Compound & Symmetry & Case & Theory & Remark & Highest phonon wavenumber at q = 0 (without LO–TO splitting) [cm⁻¹] & lab value \\
\hline
C & #227 & +1% biaxial strain in the (111) plane, other dimensions held & DFT-PBEsol & without LO-TO splitting & 1298 & unstrained C (diamond, Fd-3m): highest zone-centre phonon 1332 cm⁻¹ (single crystal, Raman) \\
Ge3Si5 & Amm2 & - & Tersoff (force field) & without LO-TO splitting & 516 & - \\
B20 CoGe & #198 & - & SevenNet-0 (machine-learned potential) & without LO-TO splitting & 273 & - \\
MoSnS$_{4}$ & #10 & - & r2SCAN+rVV10 & without LO-TO splitting & 347 & - \\
PtPdGeSi & #6 & - & PET-OMat-S (machine-learned potential) & without LO-TO splitting & 367 & - \\
HfTaGeO$_{6}$ & #44 & - & SevenNet-0 (machine-learned potential) & without LO-TO splitting & 661 & - \\
calcite-type ZnCO$_{3}$ & - & - & r2SCAN+D3(BJ)-ATM & without LO-TO splitting & 1420 & highest zone-centre phonon 1408 cm⁻¹ (powder, Raman) \\
SnGeO4 & Cmmm & +1.6% uniaxial strain along [100] & DFT-PBE & without LO-TO splitting & 733 & - \\
LiCaAlP$_{2}$ & #47 & - & DFT-PBE & without LO-TO splitting & 427 & - \\
SnZnO$_{2}$ & #156 & - & SevenNet-0 (machine-learned potential) & without LO-TO splitting & 443 & - \\
HfPtSi & #62 & +1% biaxial strain in the (001) plane & PET-OMat-S+D3(BJ) (machine-learned potential) & without LO-TO splitting & 388 & - \\
ordered In$_{0.25}$Ga$_{0.5}$Al$_{0.25}$Sb & #8 & - & PET-OMat-S (machine-learned potential) & without LO-TO splitting & 297 & - \\
ordered Sn$_{0.25}$Si$_{0.75}$ & #156 & on the lattice of GeSi3 & PET-OMAD-S (machine-learned potential) & without LO-TO splitting & 521 & - \\
zinc-blende CdTe & - & +1% uniaxial strain along [111], other dimensions held & PBE+D3(BJ) & without LO-TO splitting & 142 & unstrained CdTe (F-43m): highest zone-centre phonon 141 cm⁻¹ (Raman scattering) \\
SbAs & #160 & - & DFT-PBEsol & without LO-TO splitting & 171 & - \\
AlBNSb & #187 & - & DFT (LDA) & without LO-TO splitting & 944 & - \\
ordered In$_{0.75}$Ga$_{0.25}$Se$_{0.5}$S$_{0.5}$ & #156 & - & PET-OMat-S+D3(BJ) (machine-learned potential) & without LO-TO splitting & 282 & - \\
Al$_{3}$AsP$_{2}$ & #156 & - & PET-OMat-S (machine-learned potential) & without LO-TO splitting & 427 & - \\
NiAs-type PtPb & - & - & MACE-MPA-0 (machine-learned potential) & without LO-TO splitting & 134 & - \\
ZB GaAs & - & +6.75% shear strain between [110] and [001] & GFN1-xTB (tight binding) & without LO-TO splitting & 226 & unstrained GaAs (F-43m): highest zone-centre phonon 269 cm⁻¹ (far-infrared ellipsometry) \\
Ga$_{3}$Sc$_{2}$Sb$_{5}$ & #44 & - & PET-MAD-S 1.6 (machine-learned potential) & without LO-TO splitting & 246 & - \\
Co$_{3}$NiAl$_{4}$ & #146 & - & PET-OMat-S (machine-learned potential) & without LO-TO splitting & 396 & - \\
PNbS4 & I-4 & - & DFT-PBEsol & without LO-TO splitting & 435 & - \\
Mg2TiSiO6 & R3 & - & SevenNet-0+D3(BJ) (machine-learned potential) & without LO-TO splitting & 733 & - \\
TiO$_{2}$ & #180 & -3% biaxial strain in the (11-20) plane & DFT-PBEsol & without LO-TO splitting & 1001 & unstrained TiO2 (rutile, P42/mnm): highest zone-centre phonon 826 cm⁻¹ (single crystal, B2g mode) \\
Ge$_{2}$Si & #119 & +2% biaxial strain in the (001) plane, other dimensions held & DFT (LDA) & without LO-TO splitting & 386 & - \\
TlBiS2 & R-3m & +1.5% biaxial strain in the (0001) plane, other dimensions held & DFT-PBE & without LO-TO splitting & 224 & - \\
ordered Ga$_{0.25}$Al$_{0.75}$N & #215 & - & DFT-PBEsol & without LO-TO splitting & 703 & - \\
AuSn3 & Pm-3m & - & PET-OMAD-S (machine-learned potential) & without LO-TO splitting & 111 & - \\
ZnIn2Se4 & I-4 & - & DFT-PBE & without LO-TO splitting & 201 & - \\
cubic WO$_{3}$ & - & +2% uniaxial strain along [001], other dimensions held & MACE-MPA-0 (machine-learned potential) & without LO-TO splitting & 565 & - \\
ScHO$_{2}$ & #36 & at 2 GPa & CHGNet 0.3.0+D3(BJ) (machine-learned potential) & without LO-TO splitting & 2807 & - \\